According to HSE06, monoclinic MgHg2Se3 (space group Cc) has a calculated band gap of 1.05 eV.
At the r2SCAN level, HgZn4SeTe4 (space group Cm) shows a calculated band gap of 0.91 eV.
At the r2SCAN level, tetragonal VNi4S4 (space group I-42m) shows a calculated band gap of 0.00 eV.
At the rVV10 level, orthorhombic C5H6IN3O2 (space group P212121) (at 1 GPa) shows a calculated band gap of 1.28 eV. Experimentally, C5H6IN3O2 (P212121) at ambient pressure has an optical gap of 2.53 eV (UV-Vis transmission cutoff).
At the r2SCAN+D3(BJ) level, rhombohedral Te3As4 (space group R-3m) (biaxially strained by -2.4% in the (0001) plane) shows a calculated band gap of 0.00 eV.
According to r2SCAN, PbSi6C3Ge4 (space group Cm) has a calculated band gap of 0.00 eV.
According to HSE06, Zr2NiS4 (space group Cm) has a calculated band gap of 0.79 eV.
According to HSE06+D3(BJ), HfNbPtS6 (space group P3m1) (+1% uniaxial strain along [11-20]) has a calculated band gap of 0.00 eV.